| compound | symmetry | case | functional | V/N [Å^3/atom] | experimental value |
|---|---|---|---|---|---|
| spinel CdCr₂S₄ | - | - | PET-OMat-S (machine-learned potential) | 20 | volume = 19.05 Å³/atom (diffraction) |
| MgZnO₂ | Cm | (010)-plane biaxial strain: +1% | rigid-ion Morse (force field) | 12 | - |
| CoPtSi₂ | Pm | - | DFT-PBEsol | 13 | - |
| Ga₂PSb | P4/mmm | - | DFT (LDA) | 20 | - |
| Mg₄SnSiO₈ | F-43m | - | rigid-ion Morse (force field) | 11 | - |
| rock-salt AlN | - | - | optB86b-vdW | 8 | AlN (P63mc): volume = 10.43 Å³/atom (diffraction) |
| ZnSnO2 | P4mm | - | vdW-DF-cx | 16 | - |
| diamond (C) | - | (001)-plane biaxial strain: +1% | DFT (LDA) | 6 | unstrained C (Fd-3m): volume = 5.67 Å³/atom (283 K, diffraction) |
| rutile SnO₂ | - | - | DFT-PBE | 13 | volume = 11.92 Å³/atom (diffraction) |
| Sb₂TeSe | P3m1 | - | PBE+D3(BJ) | 29 | - |
| zinc-blende InP | F-43m | - | PET-OMAD-S (machine-learned potential) | 25 | volume = 25.41 Å³/atom (diffraction) |
| AgCo2BiO4 | P4/nmm | - | PBE+U | 16 | - |
| B2 CoAl | - | - | DFT-r2SCAN | 11 | - |
| brookite TiO₂ | - | (001)-plane biaxial strain: -1.2% | rigid-ion Morse (force field) | 11 | unstrained TiO2 (Pbca): volume = 10.72 Å³/atom (diffraction) |
| Cu₂ZnTiS₄ | I-42m | - | PET-MAD-S 1.6 (machine-learned potential) | 19 | - |
| InNbO₄ | Cmmm | (001)-plane biaxial strain: +1% | DFT-PBEsol | 13 | unstrained InNbO4 (P2/c): volume = 11.96 Å³/atom (diffraction) |
| trigonal Se | - | (0001)-plane biaxial strain: -0.5% | r2SCAN+rVV10 | 27 | unstrained Se (P3221): volume = 27.10 Å³/atom (diffraction) |
| Ni₄SiGe₃ | Pmn2₁ | +3% uniaxial strain parallel to [001] | DFT (LDA) | 12 | - |
| PdNi₃Ge₂Si₂ | Pm | (001)-plane biaxial strain: -0.5% | PET-OMat-S (machine-learned potential) | 14 | - |
| Si₄Ge₃Sn | Pm | (100)-plane biaxial strain: +0.75% | GFN1-xTB (tight binding) | 24 | - |
| Ba₂Sb | I4/mmm | - | DFT-PBEsol | 41 | - |
| Ga-II | I-43d | -0.8% uniaxial strain parallel to [111] | DFT-r2SCAN | 18 | unstrained Ga (Cmcm): volume = 18.63 Å³/atom (220 K, diffraction) |
| CuInTe₂ | C2/m | (100)-plane biaxial strain: -0.5% | PBE+D4 | 24 | unstrained CuInTe2 (I-42d): volume = 29.33 Å³/atom (diffraction) |
| Pb₂HfZrO₆ | I4/m | - | DFT-PBE | 14 | - |